DFT results

| Crystal | Space group | Functional | Remark | Result | lab value |
|---|---|---|---|---|---|
| cubic Ag2O | Pn-3m | DFT-PBEsol | without LO-TO splitting | highest zone-center phonon 566 cm⁻¹ | highest zone-centre phonon = 540 cm⁻¹ (powder, 300 K, far-infrared absorption) |
| PtCrTi₂ | #225 | DFT-r2SCAN | without LO-TO splitting | highest zone-center phonon 282 cm⁻¹ | - |
| AlGaIn₂O₆ | #146 | MACE-MPA-0 (machine-learned potential) | without LO-TO splitting | highest zone-center phonon 629 cm⁻¹ | - |
| GST-124 | #119 | DFT-PBEsol | - | volume 31 Å³ per atom | - |